{"compound": "B5AsSb4", "space_group": "R3m", "method": "DFT-PBEsol", "conduction-band effective mass [m0]": 0.31}
{"compound": "MoWTe4", "system": "freestanding sheet, +6% uniaxial strain along the shortest lattice vector, other dimensions fixed", "method": "HSE03", "calculated smallest direct gap [eV]": 1.078}
{"compound": "Pd6TaSc", "space_group": "P4/mmm", "system": "uniaxial [001] strain of +3%", "method": "DFT-PBEsol", "remark": "doubtful", "density of electronic states g(E) within roughly 0.2 eV on either side of the Fermi level [states/eV per atom]": 0.224}
{"compound": "Gd2Pd2In", "space_group": "P4/mbm", "method": "PBE+U", "largest single-site spin moment (m_max) [Bohr magnetons]": 6.930}
{"compound": "FeB-type NiY", "method": "PET-OMAD-S (machine-learned potential)", "atomic volume [Å³ per atom]": 19.4, "observed": "volume = 20.34 Å³/atom (diffraction)"}
{"compound": "Nb3TaC4", "space_group": "R-3m", "system": "cell parameters taken from TaNb3N4", "method": "r2SCAN+SOC", "calculated energy gap [eV]": 0.00}
{"compound": "Sn2PbSi", "space_group": "P3m1", "method": "DFT-PBE", "atomic volume [Å³ per atom]": 33.7}
{"compound": "SbFeNi2O6", "space_group": "R3", "method": "DFT-PBE", "atomic volume [Å³ per atom]": 10.4}